Simulation summary

Crystal  Space group  Case  Method  Remark  Result  experiment
rock-salt NaCl  Fm-3m  -  HSEsol  -  modulus of elasticity in shear (isotropic) 16.1 GPa; polycrystalline Young's modulus E 40.3 GPa; ν$_{iso}$ 0.249; elastic modulus C$_{11}$ 56.8 GPa; elastic modulus C$_{12}$ 11.8 GPa; elastic modulus C$_{13}$ 11.8 GPa  shear modulus 15 GPa (300 K), Young's modulus 40 GPa (polycrystal, hot forged), Poisson's ratio 0.249 (NaCl type, polycrystal, Voigt average from single-crystal elastic constants), C11 57.33 GPa (4.2 K), C12 13.1 GPa (300 K)
zinc-blende GaAs  F-43m  -  r2SCAN+D3  -  zone-center TO phonon frequency 270 cm⁻¹  zone-centre TO phonon 273 cm⁻¹ (zinc blende, infrared lattice spectra)
KTaO3  Pm-3m  -  r2SCAN0  -  theoretical minimum direct band gap 5.33 eV  smallest direct gap 4.15 eV (295 K, spectroscopic ellipsometry)
pyrite CoS$_{2}$  -  -  r2SCAN+D3  -  ΔE$_{f}$ -0.51 eV atom⁻¹  formation enthalpy -153.1 kJ/mol (cubic, 298 K)
Nb2CAs MAX phase  P63/mmc  -  rVV10  without LO-TO splitting  ω$_{max}$(Γ) 581 cm⁻¹  -
hexagonal WC  -  -  r2SCAN meta-GGA  -  longitudinal sound speed c$_{l}$ 7.17 km s⁻¹; shear sound velocity 4.37 km s⁻¹; characteristic Debye temperature Θ 655 K  longitudinal speed of sound 7060 m/s (ceramic, hot-pressed armor-grade), transverse speed of sound 3980 m/s, Debye temperature 621 K (calorimetric, per gram-atom of alloy, low-temperature heat capacity)
Fe1 Ge3 K2 Se8  P2$_{1}$, No. 4  -  HSEsol  -  theoretical energy gap 2.18 eV  band gap 1.95 eV (monoclinic)
zincblende MgS  -  on the r2SCAN structure  GLLB-SC  -  theoretical energy gap 6.32 eV  -
Cr$_{2}$GaC (chromium gallium carbide)  P6$_{3}$/mmc, No. 194  -  vdW-DF3-opt2  -  spin contribution to the Cr magnetic moment 0.46 μ_B  -
Fe$_{2}$P (iron phosphide)  P-62m, No. 189  -  HSE06 hybrid DFT  -  bulk modulus K 111 GPa  bulk modulus 165 GPa (powder)
orthorhombic PdSe$_{2}$  -  -  r2SCAN meta-GGA  -  maximum Gamma-point phonon wavenumber with the LO-TO correction 266 cm⁻¹  -
Ca4PrO(BO3)3  Cm  -  PBE+D3  -  high-frequency dielectric constant 3.23  -